fcc aluminium, under an applied pressure of 4.5 GPa by EAM (force field) => volume 15.7 Å³ per atom [experiment: Al (Fm-3m) at ambient pressure: volume 16.60 Å³/atom (diffraction)]
CuPt-ordered Ga2PAs (space group R3m), at 1 GPa by PET-OMat-S (machine-learned potential) => volume 22.0 Å³ per atom
orthorhombic dicalcium silicide (space group Pnma), uniaxially strained by -3% along [010] by r²SCAN => volume 27.3 Å³ per atom
AlBN2 (space group P3m1), +1.5% (0001) biaxial strain by GGA-PBE => volume 8.6 Å³ per atom
LiMo3Se6 (space group P-3m1) by vdW-DF-C09 => volume 18.9 Å³ per atom
NbMo3Se8 (space group Pmm2), -2.25% (001) biaxial strain by PBE+D3(BJ) => volume 19.2 Å³ per atom
MoCoSi (space group P-62m), uniaxially strained by +1.5% along [11-20] by PET-MAD-S 1.6 (machine-learned potential) => volume 12.5 Å³ per atom
YPd2Si2 (space group I4/mmm) by r²SCAN+rVV10 => volume 16.8 Å³ per atom